{"formula": "HgAl2PbBr4", "sg": "C2/m", "case": "on the lattice of HgTl2PbBr4", "xc": "r²SCAN", "mean distance to the nearest neighbour [Å]": 2.676, "mean distance from the Al site to its 8 nearest neighbours [Å]": 3.276}
{"formula": "cubic PdSn₂", "sg": "Fm3̄m", "xc": "GGA-PBEsol", "remark": "without LO-TO splitting", "highest zone-center phonon frequency [cm⁻¹]": 142}
{"formula": "W2InGaO8", "sg": "Imm2", "case": "at 6 GPa", "xc": "r²SCAN", "density of states within about 0.4 eV of the Fermi level [states/eV per atom]": 0.434}
{"formula": "LaLuO3", "sg": "Pnma", "case": "+1% biaxial strain in the (001) plane", "xc": "r²SCAN-L", "theoretical smallest direct gap [eV]": 4.384, "measured": "unstrained LaLuO3 (perovskite, Pnma): optical gap 5.6 eV"}
{"formula": "monoclinic Au₂CdSiSe₂Te₂", "sg": "C2", "xc": "GGA-PBEsol", "lowest optical phonon at the zone centre (negative if imaginary) [cm⁻¹]": 27.15}
{"formula": "cubic Pd₇Cd", "sg": "Fm3̄m", "xc": "r²SCAN", "remark": "without LO-TO splitting", "highest zone-center phonon frequency [cm⁻¹]": 218}
{"formula": "tetragonal Sr₂ScO₃Cl", "sg": "P4/nmm", "case": "+3% uniaxial strain along [110]", "xc": "r²SCAN", "lattice constant a [Å]": 4.133, "lattice constant c [Å]": 13.99, "density [g/cm³]": 4.223, "mean distance to the nearest neighbour [Å]": 2.289, "shortest distance from Cl to its first shell of neighbours [Å]": 2.944, "longest distance from Cl to its first shell of neighbours [Å]": 3.639, "measured": "unstrained Sr2ScO3Cl (P4/nmm): a = 4.081, c = 14.111 Å (single crystal, X-ray diffraction)"}
{"formula": "white tin (Sn)", "case": "-1% uniaxial strain along [001]", "xc": "r²SCAN", "lowest optical phonon at the zone centre (negative if imaginary) [cm⁻¹]": 47.26}